Calculations on the tetragonal Sc₄AsS₃(100) surface (I4/mmm, No. 139) with r2SCAN (remark: on (100), N next to Sc, H to As and Sc) yield an activation barrier Ea for NH₃(ads) dissociation calculated with the r2SCAN functional of 1.70 eV, an activation barrier Ea for dissociative adsorption of NH₃(g) calculated with the r2SCAN functional of 0.80 eV and a TS energy for NH₃ bond scission calculated with the r2SCAN meta-GGA of 0.796 eV.

Calculations on SrHf4N6 (Cmcm) with r2SCAN yield a mean atomic volume of 13.1 Å³/atom.

Calculations on rhombohedral Fe₇Ga₆ (R3̄m, No. 166) with r2SCAN yield a net magnetic moment μ of 1.35 Bohr magnetons per atom.

With r2SCAN, we obtain for the (001) surface of Sr2BiV3O11 (P-1) a non-dissociative H₂ adsorption energy with the r2SCAN functional of -0.10 eV.

Calculations on rhombohedral RbHf₂Sb₃O₁₂ (R3̄c, No. 167) with PBE0 yield a net magnetic moment μ of 0.00 Bohr magnetons per atom.

Calculations on hexagonal Ho₂RuIr₃ (P6₃/mmc, No. 194) with r2SCAN yield a mass per unit volume of 15.89 g/cm3, a decomposition energy (negative if stable) of -19 meV per atom and a DOS(EF) of 0.78 per eV per atom.

Measurements on ThPb3 (Pm-3m) find a volume of 28.68 Å³/atom (diffraction). Calculations on ThPb3 (Pm-3m) with r2SCAN yield a mean atomic volume of 29.3 Å³/atom.

Calculations on orthorhombic CaCd₇O₈ (Fmm2, No. 42) with HSE06 yield a net magnetic moment μ of 0.00 Bohr magnetons per atom.